Calculated properties

## VZn2 [P6/mmm, No. 191]
r2SCAN+D4 results
modulus of rigidity (G): 78 GPa
Young's modulus: 189 GPa

## HfGeF8 [C2/c, No. 15]
r2SCAN+rVV10 results
formation energy: -3.31 eV per atom

## Au2MoS4 [P6_3/mmc, No. 194]
r2SCAN+rVV10 results
formation energy: -0.20 eV per atom

## Ca2Pd3Ge [R-3m, No. 166]
r²SCAN results
total magnetic moment per atom: 0.00 μB per atom

## Fe3AlO6 [Pna2_1, No. 33]
r2SCAN+U results
modulus of rigidity (G): 82 GPa
Young's modulus: 215 GPa

## aluminum orthophosphate [P2_1/c, No. 14]
r²SCAN results
atomic volume: 12.7 A^3/atom
lab value: AlPO4 (P3221): volume 12.88 Å³/atom (298 K, diffraction)

## SrMo2O4 [P21/m]
r²SCAN results
atomic volume: 14.3 A^3/atom

## Nb2Cr4C3 [C2/m, No. 12]
r²SCAN results
formation energy: -0.07 eV per atom

## CoCuGa2 [Fm-3m, No. 225], (110)-oriented surface
r²SCAN results
surface energy γ: 0.92 J/m2

## NaCu3Os4O12 [Im-3]
r2SCAN+U results
formation energy: -1.12 eV per atom

## NaCa2Nb4S14 [P-1, No. 2], without spin polarization
r²SCAN results
atomic volume: 22.6 A^3/atom

## ScGaAl2O6 [Cm, No. 8], (100)-oriented surface
r²SCAN results
surface energy γ: 0.70 J/m2

## SrBiCdFeO6 [Pc, No. 7]
spin-polarised G0W0@r2SCAN results
G0W0 quasiparticle energy of the lowest unoccupied d level measured from EC (r2SCAN start): 0.39 eV

## cobalt(IV) oxide [I-42d, No. 122]
r2SCAN+U results
theoretical density: 2.63 g/cm^3

## SrNi4Si [Cmcm, No. 63]
r²SCAN results
formation energy: -0.23 eV per atom

## Mg2PdPt [I4/mmm]
the RPA on formation and cohesion (on r2SCAN's orbitals) results
ΔEf^RPA: -0.82 eV per atom
RPA cohesive energy: 3.80 eV per atom

## Al3B2 [C2/m, No. 12]
r²SCAN results
atomic volume: 12.8 A^3/atom

## Zr4W3Re9 [Pm-3m]
r²SCAN results
calculated electronic band gap: 0.00 eV

## TaVPt6 [P4/mmm, No. 123], (113)-oriented surface
r²SCAN results
surface energy γ: 2.12 J/m2

## TaNb3Be4B4 [Pmm2, No. 25]
r²SCAN results
bulk modulus B0: 241 GPa

## La8Fe4Ti4GeAsP2N12 [Pmm2, No. 25], (110)-oriented surface
r²SCAN results
surface energy γ: 1.35 J/m2

## YFeInGaN4 [R3m]
r²SCAN results
calculated lowest direct bandgap: 0.88 eV

## BaV3Rh5 [Cmcm, No. 63]
r²SCAN results
theoretical density: 8.31 g/cm^3
energy above the lowest-energy combination of other phases: 79 meV/atom
cohesive energy per atom: 5.13 eV per atom
density of states at the Fermi level: 0.72 per eV per atom

## Co3In [P4/nmm, No. 129]
r²SCAN results
remark: the magnetic order is undecided
highest magnetic moment on any atom: 1.95 Bohr magnetons
abs((N_↑ − N_↓)/(N_↑ + N_↓)) at EF: 50 %
E(lowest non-FM order) − E(FM): 0.0 meV per magnetic atom